First-principles data

C3H7NO2S (P212121) by r2SCAN+rVV10 → volume per atom 9.2 Å3/atom; vs experiment: volume = 9.40 Å³/atom (30 K, diffraction)
CePuMn2As2O2 (P4mm, tetragonal) by r²SCAN → volume per atom 18.2 Å3/atom
TlAgCo2Br6 (C2/c, monoclinic) by r2SCAN+U+rVV10 → volume per atom 29.1 Å3/atom
Mg6AgGa5 (Cmmm, orthorhombic) by r²SCAN → volume per atom 18.4 Å3/atom
RbAlCl4 (Pnma, orthorhombic) by r2SCAN+rVV10 → volume per atom 29.1 Å3/atom
Sr2DyCu2GaO7 (Ima2, orthorhombic) by r²SCAN → volume per atom 12.9 Å3/atom
KMgMnCl5 (C2/c, monoclinic) by r2SCAN+U+rVV10 → volume per atom 25.9 Å3/atom
InTi2Cl8 (C2/m, monoclinic) by r2SCAN+U+rVV10 → volume per atom 30.0 Å3/atom
RaZnPH (P3m1) by r²SCAN → volume per atom 20.8 Å3/atom
CuHPO4 (R-3) by r2SCAN+U → volume per atom 11.8 Å3/atom; vs experiment: volume = 11.81 Å³/atom (183 K, diffraction)
Na4PoS (I41/amd) by r2SCAN+rVV10 → volume per atom 27.9 Å3/atom
NaMg2In2Cl7 (C2/m, monoclinic) by r2SCAN+rVV10 → volume per atom 25.6 Å3/atom